Simulation summary

crystal	space group	functional	mean atomic volume [Å3/atom]	expt.
AuGa	I4_1/amd, tetragonal	LDA	16.5	AuGa (Pnma): volume 17.14 Å³/atom (diffraction)